DFT results

| crystal | symmetry | system | functional | cell volume per atom [Å3/atom] | observed |
|---|---|---|---|---|---|
| HgPbO3 | R32 | +1% biaxial strain in the (0001) plane | GGA-PBEsol | 15.0 | - |
| 24R-SiC | R3m | uniaxial strain ∥ [1-100]: +2.4% | GGA-PBE | 10.7 | unstrained SiC (24-layer polytype, R3m): volume 10.37 Å³/atom (diffraction) |
| Ba2CoSi3 | Fddd | - | GGA-PBE | 24.9 | - |
| 2H-CuInO2 | - | - | PET-MAD-S 1.6 (machine-learned potential) | 13.6 | CuInO2 (R-3m): volume 13.60 Å³/atom (diffraction) |